Calculated properties

AuSbS₂ (P4mm, No. 99), +1.2% uniaxial strain along [110] by PBE+D3(BJ) => V/N 21.6 Å3/atom
RbO4Cl (F-43m) by PET-OMat-S+D3(BJ) (machine-learned potential) => V/N 18.8 Å3/atom [observed: volume 18.65 Å³/atom (diffraction)]
Co2Ni5 (Immm), -1% uniaxial strain along [100] by PET-OMat-S (machine-learned potential) => V/N 10.7 Å3/atom
Ga6AlP7 (R3m), +2% uniaxial strain along [11-20] by GFN1-xTB (tight binding) => V/N 22.6 Å3/atom